Calculated properties

We ran DFT-PBEsol on Fe2Co5Ga [P4/mmm] and found that its bulk modulus B is 215 GPa.
When MoBr3 [P63/mcm] is calculated with r2SCAN+U+rVV10, the bulk modulus B is 14 GPa.
We ran DFT-PBEsol on Ni3Pd5Ag [I4mm] and found that its bulk modulus B is 193 GPa.
We ran r2SCAN+rVV10 on Rb8Cu3Pd9S16 [P2/m] and found that its bulk modulus B is 30 GPa.
We ran DFT (r2SCAN) on half-Heusler HfIrBi and found that its bulk modulus B is 151 GPa.
We ran DFT (r2SCAN) on Al2V2O7 [P-1] (NSP calculation) and found that its bulk modulus B is 218 GPa.
We ran DFT (r2SCAN) on Ru3H [P6_322] and found that its bulk modulus B is 324 GPa.
We ran DFT (r2SCAN) on Na6Li6Hf4Ti3S18 [P-1] and found that its bulk modulus B is 48 GPa.
We ran DFT (r2SCAN) on Cs2TlGaO4 [I-4] and found that its bulk modulus B is 55 GPa.
When Cs8Pb7ZnO12 [R3] is calculated with r2SCAN+rVV10, the bulk modulus B is 25 GPa.
When SrLaCrTcO6 [P2_1] is calculated with r2SCAN+U, the bulk modulus B is 180 GPa.
We ran DFT (r2SCAN) on TaMoFe4 [F-43m] and found that its bulk modulus B is 204 GPa.
We ran r2SCAN+U on MnCrRuO6 [P4_2nm] and found that its bulk modulus B is 233 GPa.
Measurements on ZrO2 (P21/c) find a bulk modulus of 187 GPa (single crystal, average of single-crystal elastic constants from Brillouin scattering). When ferroelectric orthorhombic zirconium dioxide is calculated with DFT-PBEsol, the bulk modulus B is 208 GPa.
When MgSnAsP [I2_12_12_1] is calculated with r2SCAN+rVV10, the bulk modulus B is 59 GPa.
When KTl8YTe6 [I4/m] is calculated with r2SCAN+rVV10, the bulk modulus B is 24 GPa.